Computed values

Q: What does revTPSS give for a 2D sheet of GaTe (gallium telluride) (remark: doubtful)?
A: The hole effective mass (harmonic mean over directions) is 2.102 m_0.

Q: What does r2SCAN+rVV10 give for ordered W0.25Mo0.75Se0.25Te1.75 (P3m1, #156)?
A: The lattice parameter a is 3.508 Å, the c-axis length is 28.14 Å, the density is 7.992 g/cm³, the average distance from each atom to its closest neighbor is 2.691 Å, the minimum distance from Te to its nearest neighbors is 2.713 Å and the d_max from Te to its first coordination shell is 2.725 Å.

Q: What does RPBE give for a sheet of MnBi2S4?
A: The ionization potential is 5.64 eV.

Q: What does PET-MAD-S 1.6 (machine-learned potential) give for TaNbMoP3 (tantalum niobium molybdenum phosphide) (P3m1, #156) ((0001) biaxial strain, ε = -1%)?
A: The strain energy is 2.777 meV per atom and the average in-plane normal stress (+ tensile, − compressive) is -2.942 GPa.

Q: What does DFT (PBEsol) give for a sheet of PbO (+0.5% uniaxial strain along a shortest lattice vector)?
A: The average distance from each atom to its closest neighbor is 2.316 Å, the thickness between the outermost atoms is 2.397 Å, the minimum distance from Pb to its nearest neighbors is 2.316 Å, the d_max from Pb to its first coordination shell is 2.321 Å and the in-plane strain perpendicular to the loading direction is -0.509 %.

Task: estimate the DFT (PBE) result for Rb2LiBiCl6 (rubidium lithium bismuth chloride) (P4/mmm, #123).
Answer: calculated lowest direct band-gap energy E_dir 1.545 eV

Q: What does MS2 give for intermetallic MgIn3 (P4/mmm, #123) (optimized from a Cmmm geometry)?
A: The density of states within about 0.2 eV of the Fermi energy is 0.455 states/eV per atom.

Q: What does DFT (PBE) give for Sr3MgPtO6 (R-3c) (-2.4% uniaxial strain along [1-100])?
A: The lattice parameter a is 9.576 Å, the c-axis length is 11.28 Å, the density is 6.329 g/cm³, the average distance from each atom to its closest neighbor is 2.176 Å, the minimum distance from Sr to its nearest neighbors is 2.457 Å and the d_max from Sr to its first coordination shell is 2.760 Å.
As measured, unstrained Sr3MgPtO6 (R-3c) has a = 9.643, c = 11.111 Å (293 K, diffraction).

Task: estimate the PET-OMat-S+D3(BJ) (machine-learned potential) result for wurtzite InN (P63mc) (+1.2% shear strain between [0001] and [1-100]).
Answer: softest optical mode frequency at q = 0 (negative if unstable) 87.72 1/cm

Task: estimate the PET-MAD-S 1.6 (machine-learned potential) result for ScZn2Te3F (P-6m2) (remark: without LO-TO splitting).
Answer: maximum zone-center phonon frequency (no LO-TO splitting) 282 1/cm

Q: What does DFT-LDA give for a 2D sheet of RuNiCl6 (ruthenium nickel chloride) (biaxially strained in plane by -0.5%)?
A: The ionization potential is 6.23 eV.

Q: What does r2SCAN meta-GGA give for AlB2 (aluminum boride) (P6/mmm, #191)?
A: The K_0 is 193 GPa.
Experimentally, it has a bulk modulus of 170 GPa.

Task: estimate the r2SCAN meta-GGA result for ordered Sn0.125Si0.875 (Amm2, #38) ((001) biaxial strain, ε = +2%).
Answer: calculated electronic band gap 0.36 eV

Task: estimate the r2SCAN meta-GGA result for LuAlO3 (lutetium aluminum oxide) (P6_3/mmc, #194).
Answer: hole effective mass (harmonic mean over directions) 1.207 m_0

Q: What does SevenNet-l3i5 (machine-learned potential) give for PbTeO3 (P2_1/m, #11) (remark: without LO-TO splitting)?
A: The maximum zone-center phonon frequency (no LO-TO splitting) is 678 1/cm.

Task: estimate the rev-vdW-DF2 result for GePSe3 (C2/m) (on the lattice of SnPSe3).
Answer: calculated electronic band gap 0.47 eV

Q: What does r2SCAN meta-GGA give for HfNbTi2O8 (hafnium niobium titanium oxide) (Pmmm, #47)?
A: The formation energy per atom is -3.31 eV per atom.

Q: What does r2SCAN meta-GGA give for In3PAsSb (Imm2, #44) (remark: doubtful: it includes the strain energy of another functional's geometry)?
A: The formation energy per atom is -0.30 eV per atom.

Task: estimate the DFT-LDA result for intermetallic TaCoAl (Cmmm, #65).
Answer: density of states within about 0.2 eV of the Fermi energy 0.796 states/eV per atom

Task: estimate the DFT (PBE) result for intermetallic RuNiAl2 (P4/mmm, #123) ((001) biaxial strain, ε = -3%) (remark: without LO-TO splitting).
Answer: maximum zone-center phonon frequency (no LO-TO splitting) 359 1/cm

Task: estimate the DFT (PBE) result for AgSn3 (Cmmm) (on the lattice of AgIn3).
Answer: calculated electronic band gap 0.00 eV

Task: estimate the DFT (PBEsol) result for rock-salt HfN (Fm-3m).
Answer: density of states within about 0.2 eV of the Fermi energy 0.298 states/eV per atom, Fermi-surface average of v_F 11.06 10⁵ m/s, G_VRH 172.6 GPa, isotropic Young's modulus in the Voigt–Reuss–Hill (VRH) scheme 433.0 GPa, elastic modulus C11 656.1 GPa and elastic modulus C12 112.3 GPa
Measurements on it find a shear modulus of 202 GPa (cubic), a Young's modulus of 420 GPa (ceramic, 298 K, stoichiometric, porosity unknown), a C11 of 679 GPa (295 K, neutron scattering) and a C12 of 119 GPa (rock salt).

Task: estimate the PET-OMat-S+D3(BJ) (machine-learned potential) result for W2SSe3 (P3m1).
Answer: V/N 19.4 Å3/atom

Q: What does PBEsol+D3(BJ) give for Al3PAsSb (P3m1, #156)?
A: The hole effective mass (harmonic mean over directions) is 0.254 m_0.

Task: estimate the SevenNet-l3i5 (machine-learned potential) result for KCaZrNbO6 (F-43m).
Answer: V/N 13.9 Å3/atom

Q: What does PET-OMat-S (machine-learned potential) give for ordered In0.75Ga0.25P0.25As0.75 (Pmm2, #25) (+1.5% uniaxial deformation along [100])?
A: The V/N is 27.6 Å3/atom.

Task: estimate the MACE-MPA-0 (machine-learned potential) result for Mn (Im-3m) (remark: not the ground state).
Answer: G_VRH 77.23 GPa, isotropic Young's modulus in the Voigt–Reuss–Hill (VRH) scheme 189.3 GPa, elastic modulus C11 161.3 GPa, elastic modulus C12 91.64 GPa and elastic modulus C44 130.5 GPa
Experimentally, Mn (I-43m) has a shear modulus of 80 GPa and a Young's modulus of 200 GPa (293 K).

Task: estimate the DFT (PBEsol) result for intermetallic Fe2Co2Ni (I4mm, #107).
Answer: density of states within about 0.2 eV of the Fermi energy 1.254 states/eV per atom, spin polarization ratio near the Fermi energy -74.13 % and maximum local spin moment 2.553 Bohr magnetons

Q: What does r2SCAN meta-GGA give for NiAl2 (Immm)?
A: The calculated electronic band gap is 0.00 eV.

Q: What does DFT (PBE) give for ordered Ga0.5Al0.5As0.5Sb0.5 (Pmm2, #25)?
A: The formation energy per atom is -0.26 eV per atom.

Q: What does DFT (PBEsol) give for ordered Cd0.5Zn0.5Cl2 (I-4, #82)?
A: The formation energy per atom is -1.12 eV per atom.

Task: estimate the DFT (PBE) result for intermetallic Fe2Co2PtNi (Amm2, #38) (+2% biaxial (001) strain at constant perpendicular cell length).
Answer: magnetic moment 1.71 μ_B/atom